Computed values

Ca2YRuO6 (C2/m), on the lattice of Ca2ScRuO6 by HSE06 hybrid DFT -> net magnetization 0.30 μB/atom
NaSeO4 (P-1) by r2SCAN meta-GGA -> median energy of optical excitations 9.768 eV
orthorhombic Zr3Ru4Ge4 (Immm, orthorhombic) by r2SCAN meta-GGA -> density of states N(E) averaged over approximately EF ± 0.4 eV 0.634 states/eV per atom
tetragonal Na2MnSnSe4 (I-4, tetragonal), +1.2% uniaxial strain along [001] by HSE06 hybrid DFT -> highest spin magnetic moment among all atomic sites 4.412 μ_B
tetragonal FeRhPd (P4/nmm, tetragonal) by MACE-MPA-0 (machine-learned potential) -> minimum optical phonon frequency ω_min at the Γ point (imaginary modes negative) 75.43 1/cm
monoclinic Rh5Ge (C2/m, monoclinic), at 6 GPa by r2SCAN meta-GGA -> cell volume per atom 13.5 A^3/atom
Ruddlesden-Popper barium orthostannate, at 3 GPa by HSE06 hybrid DFT -> unit-cell edge length a 4.117 Å, c-axis length 13.16 Å, crystal density 6.808 g/cm^3, average nearest-neighbour interatomic distance 2.211 Å, average Ba-site bond length (first coordination sphere) 2.595 Å; vs measured: Ba2SnO4 (I4/mmm): density 6.4 g/cm³ (nanostructure, experimental, nanocrystalline powder, hydrostatic in toluene); Ba2SnO4 (I4/mmm) at ambient pressure: a = 4.146, c = 13.29 Å (powder X-ray diffraction)
monoclinic Hf5PbSe8 (C2/m, monoclinic) by DFT-LDA -> density of states N(E) averaged over approximately EF ± 0.4 eV 0.460 states/eV per atom